Calculated properties

BrLi, isolated sheet, both in-plane lattice constants changed by +0.8%; DFT (PBEsol); EA 2.02 eV
P4Re2TaW [Amm2]; PET-OMat-S (machine-learned potential); heat of formation -0.41 eV atom⁻¹
Ni2B [I4/mcm], +2% biaxial strain in the (100) plane; DFT (PBE) (remark: doubtful); (100) out-of-plane strain -1.743 %
AgAsO2 [C2], +0.5% [001] uniaxial strain; DFT (PBEsol); lattice constant a 9.259 Å; unit-cell parameter b 4.448 Å; unit cell dimension c 6.729 Å; density ρ 5.489 g/cm3; mean NN distance 1.897 Å; distance from silver to the closest atom in its first coordination shell 2.289 Å
AlIn4N6Sc [P3m1], under an applied pressure of 20 GPa; DFT (PBEsol); volume change -10.27 %
Co4MnNi3 [P-4m2], -1.5% isotropic strain within the (100) plane; DFT (PBEsol); unit cell dimension c 6.801 Å; density ρ 9.262 g/cm3; mean NN distance 2.398 Å; distance from manganese to the closest atom in its first coordination shell 2.441 Å; longest Mn–neighbour distance in the first coordination sphere 2.516 Å; (100) out-of-plane strain 1.656 %
MoS2, isolated sheet, both in-plane lattice constants changed by +3.6%; DFT-LDA (remark: without LO-TO splitting); highest-frequency Γ mode without LO–TO splitting 460 cm-1
NNaO2 [Imm2], +1% [010] uniaxial strain; HSE06@PBE; calculated bandgap energy 4.42 eV [lab value: unstrained NNaO2 (Imm2): optical gap 3.14 eV (293.15 K, optical absorption edge)]
S4SnTi [I-4]; DFT (PBEsol); elastic stiffness c13 18.05 GPa; elastic stiffness c33 41.32 GPa; elastic stiffness c44 15.69 GPa
AgBiCl4, sheet, on the lattice of NaBiCl4; r2SCAN meta-GGA (remark: doubtful); conduction-band effective mass 0.58 m_0
Al2GaN3 [P-3m1], +1.2% isotropic strain within the (0001) plane; HSE06@PBE; calculated bandgap energy 3.12 eV [lab value: Al2GaN3 (alloy, P63mc): band gap 4.87 eV (film, optical transmittance and reflectance)]
Co2F5Rb [Imma]; PBE+U; lattice constant a 6.318 Å; unit-cell parameter b 7.525 Å; unit cell dimension c 10.69 Å